First-principles data

Within DFT (PBEsol), SnHgCu₂S₄ (space group C2, monoclinic) is found to have an atomic volume of 21 Å3/atom.
Within r2SCAN+rVV10, NbTa₄CrC₆ (space group P2/m, monoclinic) is found to have an atomic volume of 11 Å3/atom.
Within PET-OMAD-S (machine-learned potential), ScTaP2 (space group P4/mmm) is found to have an atomic volume of 16 Å3/atom.
Within r2SCAN meta-GGA, Y3NiZn2Al3 (space group P-62m) (-2% uniaxial strain along [0001]) is found to have an atomic volume of 19 Å3/atom.
Zn2AlNS2 (space group Cmc21) was studied in HSE06 hybrid DFT, where its atomic volume equals 16 Å3/atom.
SiGe4C3 (space group I-42m) (+3% biaxial strain in the (100) plane) was studied in vdW-DF, where its atomic volume equals 16 Å3/atom.
Within DFT-LDA, ordered CdS₀.₅Se₀.₅ (space group P4/mmm, tetragonal) is found to have an atomic volume of 21 Å3/atom.
As measured, TiNa2F6 (P-3m1) has a volume of 13.93 Å³/atom (diffraction). Within rMS-RPBEl, TiNa₂F₆ (space group P3̄1m, trigonal) is found to have an atomic volume of 14 Å3/atom.
Within PET-OMat-S (machine-learned potential), As₆WO₁₂ (space group R3̄, rhombohedral) is found to have an atomic volume of 18 Å3/atom.
Zn₇PbO₈ (space group P3m1, trigonal) was studied in DFT (PBEsol), where its atomic volume equals 13 Å3/atom.
Within BEEF-vdW, Si₄CSn₃ (space group Cm, monoclinic) is found to have an atomic volume of 22 Å3/atom.
phenacite-type Ge₃N₄ (biaxial ε∥ = +2%, (112̄0) plane) was studied in MACE-MPA-0+D3(BJ) (machine-learned potential), where its atomic volume equals 13 Å3/atom.
Experimentally, C3H6NSb (C2/c) at ambient pressure has a volume of 12.48 Å³/atom (173 K, diffraction). Within HSE06+D3(BJ), C₃H₆NSb (space group C2/c, monoclinic) (P = 1 GPa) is found to have an atomic volume of 11 Å3/atom.
Within rev-vdW-DF2, Sn₃Br₄I₂ (space group P3̄m1, trigonal) (biaxial ε∥ = -1%, (0001) plane) is found to have an atomic volume of 36 Å3/atom.
Ni₂FeB (space group Pnma, orthorhombic) (biaxial ε∥ = +1.5%, (001) plane) was studied in SevenNet-0 (machine-learned potential), where its atomic volume equals 10 Å3/atom.
Within DFT-LDA, BaRh3Zn2 (space group P6/mmm) (-2.4% biaxial strain in the (0001) plane) is found to have an atomic volume of 17 Å3/atom.
FeMn₅Pt₆ (space group C2/m, monoclinic) was studied in DFT (PBEsol) (remark: doubtful), where its atomic volume equals 14 Å3/atom.
BaCuTeO6 (space group P312) was studied in MACE-MPA-0 (machine-learned potential), where its atomic volume equals 15 Å3/atom.
PbCdAu₂S₄ (space group Pmn2₁, orthorhombic) was studied in r2SCAN meta-GGA, where its atomic volume equals 25 Å3/atom.
Within r2SCAN meta-GGA, Ta2WMo6 (space group C2/m) (+1% uniaxial strain along [001]) is found to have an atomic volume of 16 Å3/atom.
Al₄GaN₂P₃ (space group I4̄m2, tetragonal) was studied in PET-OMAD-S (machine-learned potential), where its atomic volume equals 16 Å3/atom.
Sn₂HfFeMn (space group I4̄m2, tetragonal) was studied in r2SCAN meta-GGA, where its atomic volume equals 19 Å3/atom.
Within MACE-MPA-0 (machine-learned potential), Sn₅Ir₂Ba (space group Immm, orthorhombic) is found to have an atomic volume of 25 Å3/atom.
GaB5P6 (space group P3m1) (-3% biaxial strain in the (10-10) plane) was studied in SevenNet-l3i5 (machine-learned potential), where its atomic volume equals 12 Å3/atom.